First-principles data

According to PBEsol, tetragonal Cd3SSe2 (No. 119) (remark: doubtful) has a c-axis κ_lat at 300 K of 6.783 W/(m·K).
At the r2SCAN+D3(BJ) level, 2H-tin disulfide (No. 164) (under uniaxial strain of -3% in the [1-100] direction) (remark: doubtful: two programs disagree under rev-vdW-DF2) shows a c-axis κ_lat at 300 K of 2.508 W/(m·K). Experimentally, SnS2 (P-3m1) has a thermal conductivity of 3.45 W/(m K) (nanostructure, 16 nm, in the basal plane, 295 K, microfabricated thermoelectric measurement platform).
At the r2SCAN level, rhombohedral Cd5S3SeTe (No. 160) (remark: doubtful) shows a c-axis κ_lat at 300 K of 2.543 W/(m·K).
According to PBEsol, tetragonal ZrOTe (No. 129) (remark: doubtful) has a c-axis κ_lat at 300 K of 1.316 W/(m·K).
At the r2SCAN level, tetragonal Ge5Sn3 (No. 115) (remark: doubtful: two programs disagree under PBEsol) shows a c-axis κ_lat at 300 K of 10.63 W/(m·K).
At the PBEsol level, rhombohedral AlBN2 (No. 160) (remark: doubtful) shows a c-axis κ_lat at 300 K of 39.70 W/(m·K).
According to r2SCAN, rhombohedral HgGaAsS (No. 160) (remark: doubtful) has a c-axis κ_lat at 300 K of 2.194 W/(m·K).
According to r2SCAN, rhombohedral BeZnSeTe (No. 160) (remark: doubtful) has a c-axis κ_lat at 300 K of 18.07 W/(m·K).